Simulation summary

Q: What does PBE+D2 give for 4H-Ag [P6₃/mmc, no. 194] (started as P63/mmc)?
A: The DOS near E_F (about ±0.2 eV) is 0.280 states/eV per atom and the average electron speed at the Fermi level is 13.54 10⁵ m/s.

Q: What does r2SCAN give for Zr₃HfO₈ [Pmmm, no. 47]?
A: The CBM effective mass is 0.90 m0.

Q: What does LDA give for PtHfSe₄ [P2/m, no. 10] (remark: doubtful: the gap is so narrow that the bands may be crossed or inverted)?
A: The calculated bandgap energy is 0.12 eV.

Task: estimate the rev-vdW-DF2 result for MoSnS₂Se₂ [P6̄m2, no. 187] (+2% biaxial strain in the (0001) plane).
Answer: lattice strain perpendicular to the (0001) planes -1.021 %

Task: estimate the PBE result for Ru4GeSi3 [R3].
Answer: calculated bandgap energy 0.18 eV

Task: estimate the vdW-DF result for Sb₂Se₂Te [R3̄m, no. 166].
Answer: heat of formation -0.19 eV/atom

Q: What does PBE give for empressite (AgTe) (-1.2% biaxial strain in the (001) plane)?
A: The a-axis length is 19.86 Å, the b lattice parameter is 8.888 Å, the cell length c is 4.914 Å, the ρ is 7.212 g/cm³, the mean NN distance is 2.811 Å and the shortest Te–X distance (X in the first shell) is 2.792 Å.
In experiments on AgTe (Pnma), a = 20.1, b = 8.882, c = 4.614 Å (diffraction, on the paper's own axes). In experiments on unstrained AgTe (empressite, Pnma), the density is 7.51 g/cm³ (natural massive mineral).

Task: estimate the GW (G0W0 from PBE) result for ZrHf₂SiO₈ [I4̄m2, no. 119] (+1.5% biaxial strain in the (001) plane).
Answer: calculated bandgap energy 6.02 eV

Task: estimate the PBE result for ZrTaN2 [P4/mmm].
Answer: heat of formation -1.30 eV/atom

Task: estimate the PBEsol result for NiAl3 [P-6m2].
Answer: ρ 4.084 g/cm³, mean NN distance 2.538 Å, a-axis length 2.819 Å, cell length c 8.251 Å and ⟨d⟩ from the Ni site to its 6 NNs 2.444 Å
In the lab, NiAl3 (Pnma) shows a density of 3.957 g/cm³ (X-ray).

Q: What does PBE give for MnZr₆Te₂ [P6̄2m, no. 189] (+3% biaxial strain in the (10-10) plane)?
A: The total magnetic moment per atom is 0.21 μ_B/atom.

Task: estimate the HSE03 result for NaCu3S2 [C2/m].
Answer: calculated bandgap energy 1.14 eV

Q: What does LDA give for a sheet of Sc2SSeTe?
A: The CBM effective mass is 0.71 m0.

Task: estimate the r2SCAN result for InAu₃ [Cmmm, no. 65] (remark: doubtful: it includes the strain energy of another functional's geometry).
Answer: relative energy vs. the P3̄m1 polymorph 59.16 meV/atom

Task: estimate the LDA result for FeSe [P6₃/mmc, no. 194] (+0.75% uniaxial strain along [1-100]).
Answer: DOS near E_F (about ±0.2 eV) 1.103 states/eV per atom, average electron speed at the Fermi level 2.665 10⁵ m/s, electron spin polarization in an energy window around E_F -28.46 % and maximum local spin moment 1.579 μ_B

Q: What does GW (G0W0 from PBE) give for 3C-SiC [F-43m]?
A: The calculated min. direct gap is 5.623 eV.
When SiC (F-43m) is measured, the smallest direct gap is 6.0 eV (3C, 298 K).

Q: What does PBEsol give for VCaBaO₄ [I4mm, no. 107]?
A: The electron spin polarization in an energy window around E_F is 83.80 % and the maximum local spin moment is 0.744 μ_B.

Task: estimate the SevenNet-0 (machine-learned potential) result for Cu2FeGeS4 [I-42m] (-0.8% uniaxial strain along [001]) (remark: not the ground state).
Answer: E_strained − E_unstrained 0.143 meV/atom and axial stress under uniaxial loading (tensile positive) -0.299 GPa

Task: estimate the PBE result for NbTa [R3̄m, no. 166].
Answer: heat of formation 0.28 eV/atom

Task: estimate the LDA result for gamma-AgMgSb.
Answer: DOS near E_F (about ±0.2 eV) 0.167 states/eV per atom and average electron speed at the Fermi level 7.310 10⁵ m/s

Q: What does r2SCAN+D3(BJ) give for zinc-blende GaN (+2.25% uniaxial strain along [111])?
A: The volume is 11.8 Å3/atom.
In experiments on unstrained GaN (P63mc), the volume is 11.52 Å³/atom (diffraction).

Task: estimate the LAK result for Hg₃Au [Pm3̄m, no. 221] (remark: doubtful).
Answer: average electron speed at the Fermi level 10.65 10⁵ m/s

Task: estimate the PBE+D3(BJ) result for AuAgLi₃H₅ [Imm2, no. 44].
Answer: Hill shear modulus 17.16 GPa, Hill-averaged Young's modulus 45.25 GPa, isotropic Poisson ratio (VRH) 0.318, polycrystalline P-wave velocity 3.288 km/s and transverse elastic wave velocity in the polycrystal 1.698 km/s

Q: What does PBEsol give for AlGaIn₂O₆ [R3, no. 146] (at 8 GPa)?
A: The a-axis length is 5.121 Å, the cell length c is 13.82 Å, the ρ is 6.703 g/cm³, the mean NN distance is 1.938 Å, the shortest In–X distance (X in the first shell) is 2.077 Å and the d_max from In to its first coordination shell is 2.268 Å.